Computed values

orthorhombic Rb2Te3 in Pnma, no. 62 / r2SCAN+rVV10 / atomic volume: 40.1 Å³ per atom [experimental value: volume = 40.83 Å³/atom (diffraction)]
wurtzite LiBr / r²SCAN / atomic volume: 25.0 Å³ per atom [experimental value: LiBr (Fm-3m): volume = 20.81 Å³/atom (diffraction)]
tetragonal AgHgCdAlS4 in I-4, no. 82 / r2SCAN+rVV10 / atomic volume: 23.1 Å³ per atom
tetragonal FeAl4Si in I4/mcm, no. 140, (100) face, spin polarisation off / r²SCAN / surface energy per unit area: 1.51 J/m2
PbPtTe in P213, (100) surface / r²SCAN / E_vac − E_F: 4.45 eV
rhombohedral ZnGa10O16 in R3m, no. 160 / r²SCAN / formation enthalpy: -2.03 eV atom⁻¹
hexagonal TmIrSn in P-62m, no. 189, (10-10) face / r²SCAN / surface energy per unit area: 1.50 J/m2
monoclinic Zn2As2O7 in C2/c, no. 15 / HSE06 / calculated band gap: 4.17 eV
tetragonal Rb4BaF5 in I4/m, no. 87, (210) face / r²SCAN / surface energy per unit area: 0.18 J/m2
orthorhombic Dy3TlS in Pnma, no. 62 / r2SCAN+rVV10 / atomic volume: 25.5 Å³ per atom
chalcopyrite CuGaTe2 / r2SCAN+rVV10 / formation enthalpy: -0.32 eV atom⁻¹ [experimental value: formation enthalpy = -168.2 kJ/mol]
MnCo2Ga4 in R-3m / r2SCAN, for its lowest face / γ_s: 1.42 J/m2 / work function: 4.56 eV
Ta2Nb2C3 in C2/m / PBEsol / electrical resistivity at 300 K: 19.7 uOhm cm
tetragonal Ti3Ru4Si in P4/mmm, no. 123 / r²SCAN / formation enthalpy: -0.88 eV atom⁻¹
tetragonal LaVO4 in I41/amd / HSE06 / formation enthalpy: -3.16 eV atom⁻¹
Fe13Ti7O30 in P1 / r2SCAN+U with the gap of HSE06, with independent particles / Im(ñ) of the film at 193 nm: 1.19 / n_film(193 nm): 2.07
tetragonal Ba3Sn2O7 in I4/mmm, no. 139 / r2SCAN+rVV10 / binding energy E_B of the indirect exciton screened by both electronic and ionic polarisation: 0.0491 eV / binding energy of the lowest excitonic state corrected for screening by lattice polarisation: 0.0491 eV / radius of the lowest-energy exciton including ionic screening: 9.5 angstrom / relative lowering of the binding energy E_b of the lowest-lying exciton, direct or indirect, by lattice polarization: 81 % / ħω_ph at 90% of cumulative ionic screening: 87 meV
CuInTe2 in I-42d / an optimally tuned hybrid (PBE-based, with a spin-orbit correction) / offset of the lowest direct gap above the band gap, calculated with the optimally tuned hybrid: 0.00 eV
orthorhombic Ag2S in Cmcm, no. 63 / HSEsol / atomic volume: 20.5 Å³ per atom [experimental value: Ag2S (P21/c): volume = 18.95 Å³/atom (diffraction)]
TlMoF4 in C2/c, (100) surface / r2SCAN+U / surface energy per unit area: 0.26 J/m2
cubic spinel ZnIn2O4, (210) face / r²SCAN / surface energy per unit area: 1.34 J/m2
cubic Ti7NbN8 in Fm-3m, no. 225 / r2SCAN+rVV10 / modulus of rigidity (G): 200 GPa / E-modulus: 492 GPa
LuGaO3 in P63cm / r²SCAN / atomic volume: 11.8 Å³ per atom
tetragonal HfZrC2 in P4/mmm, no. 123 / r²SCAN / r.m.s. velocity on the Fermi surface: 6.45 10⁵ m/s